DFT results

SnCuAg (Pmc2$_1$) by HISS => calculated VBM–CBM gap 0.0 eV
Zn$_2$MgF$_6$ (P$\bar{3}$1m) by GGA-PBEsol => calculated VBM–CBM gap 4.4 eV
ordered Sc$_{0.5}$Ga$_{0.125}$Al$_{0.375}$N (R3m) by GGA-PBEsol => calculated VBM–CBM gap 0.2 eV
Ga$_2$AgGe (P4/mmm) by GGA-PBEsol => calculated VBM–CBM gap 0.0 eV
ordered In$_{0.25}$Ga$_{0.75}$N (Pmm2), P = 16 GPa by HSEsol => calculated VBM–CBM gap 2.4 eV [expt.: In0.25Ga0.75N (alloy, P63mc): band gap = 2.55 eV (film, 105 nm, 295 K, optical transmission)]
PbCa$_4$Te$_5$ (I4/mmm) by r2SCAN+SOC => calculated VBM–CBM gap 0.9 eV
ordered CdS$_{0.2}$Te$_{0.8}$ (Imm2) by HSE => calculated VBM–CBM gap 1.3 eV
YLiRb$_2$F$_6$ (Fm$\bar{3}$m) by N12 => calculated VBM–CBM gap 7.6 eV
MoTiCN (P4mm) by SOGGA => calculated VBM–CBM gap 0.0 eV
ordered Zr$_{0.5}$Ti$_{0.5}$W$_2$Mo$_3$ (C2/m), in the ZrTiV$_4$Mo$_6$ lattice by GGA-PBEsol => calculated VBM–CBM gap 0.0 eV
ordered Mo$_{0.5}$W$_{0.5}$Si$_2$ (Cmmm) by HSE => calculated VBM–CBM gap 0.0 eV
tetragonal SrC2 (I4/mmm), +2.4% biaxial strain in the (110) plane, other dimensions held by HSE => calculated VBM–CBM gap 3.1 eV
Ta$_2$O$_5$ (tantala) (Cmmm), (100) plane strained biaxially by +3.6%, remaining dimensions unchanged by HSE => calculated VBM–CBM gap 3.5 eV [expt.: unstrained Ta2O5 (phase not stated): band gap = 4.0 eV (approximate)]
Al4P3As (R3m), at 2 GPa by HSE => calculated VBM–CBM gap 2.0 eV
chalcopyrite zinc silicon nitride, P = 5 GPa by LDA => calculated VBM–CBM gap 3.3 eV
rock-salt YN (Fm-3m), +1.5% biaxial strain in the (001) plane by HSE => calculated VBM–CBM gap 1.0 eV [expt.: unstrained YN (Fm-3m): band gap = 1.5 eV]
Ga$_7$As$_6$Sb (I$\bar{4}$m2) by HISS => calculated VBM–CBM gap 1.4 eV
NiB (nickel monoboride) (C2/m) by LDA => calculated VBM–CBM gap 0.0 eV [expt.: NiB (Cmcm): band gap = 0 eV (metallic, no gap)]
PbMo$_3$ (Pm$\bar{3}$n), in the Mo$_3$Sn lattice by HSE => calculated VBM–CBM gap 0.0 eV
Sn$_3$ZrSe$_8$ (R$\bar{3}$m) by HSE06+D3(BJ) => calculated VBM–CBM gap 0.3 eV
CuAuNa$_2$Te$_2$ (P$\bar{6}$m2) by HSE => calculated VBM–CBM gap 0.2 eV
MgHf2O5 (Cmcm) by HSE => calculated VBM–CBM gap 6.5 eV
AlGaO$_3$ (Cm) by evGW0@PBEsol => calculated VBM–CBM gap 5.8 eV [expt.: AlGaO3 (alloy, R-3c): band gap = 6.45 eV (film, XPS energy-loss onset)]
InCuAgSc (F$\bar{4}$3m), -2% biaxial strain parallel to (001) by HISS => calculated VBM–CBM gap 0.0 eV